Computed values

AsCu2F (space group P-1, no. 2) by r2SCAN+rVV10 -> volume 14.4 Å³ per atom
AsK3S2Se2 (space group Pnma, no. 62), (111) surface by DFT (r2SCAN) -> surface energy 0.23 J/m²
lead zirconium oxide PbZr3O2 (space group C2/m, no. 12) by r2SCAN+rVV10 -> formation energy -1.97 eV per atom
Cu5GaO3S (space group Pc, no. 7), treated as non-magnetic by r2SCAN+rVV10 -> formation energy -0.77 eV per atom
rubidium potassium sodium antimonide RbK2Na6Sb3 (space group P-3m1, no. 164), (0001) surface by DFT (r2SCAN) (remark: may be polar) -> surface energy 0.39 J/m²
Cr-Co-Al compound CrCoAl2 (space group P4/mmm, no. 123) by DFT-PBEsol -> largest atomic moment 2.39 μB, magnetisation 0.09 T, size of the spin polarisation at Fermi level 19 %, lead of parallel spins over the best other order -69 meV per magnetic atom
zinc aluminum tantalum sulfide ZnAl2TaS6 (space group I41md, no. 109) by r2SCAN+rVV10 -> formation energy -1.13 eV per atom
bismuth protactinium sulfide BiPa2S6 (space group P-62m, no. 189), treated as non-magnetic by r2SCAN+rVV10 -> formation energy -1.40 eV per atom
PdS3Si (space group Pbam, no. 55) by rev-vdW-DF2 -> volume 21.1 Å³ per atom
NO4Ta3 (space group P-3c1, no. 165) by DFT (r2SCAN) -> formation energy -2.47 eV per atom
scandium gallium oxide Sc2GaO4 (space group Immm, no. 71) by DFT (r2SCAN) -> density 4.30 g/cm³, energy above competing phases 307 meV/atom, cohesive energy 6.13 eV/atom
IrPSb (space group Pbca, no. 61) by DFT (r2SCAN) -> net magnetic moment 0.00 μB per atom
yttrium aluminum boride YAlB4 (space group P6/mmm, no. 191) by DFT (r2SCAN) -> shear modulus 106 GPa, Young's modulus 267 GPa
Pd-Tl compound Pd3Tl (space group P63/mmc, no. 194) by DFT (r2SCAN) -> volume 16.6 Å³ per atom [expt.: Pd3Tl (I4/mmm): volume = 16.11 Å³/atom (diffraction)]
cobalt telluride Co2Te3 (space group P-31c, no. 163) by r2SCAN+rVV10 -> shear modulus 43 GPa, Young's modulus 107 GPa
copper niobium oxide Cu2NbO3 (space group P2/c, no. 13) by DFT (r2SCAN) -> volume 11.9 Å³ per atom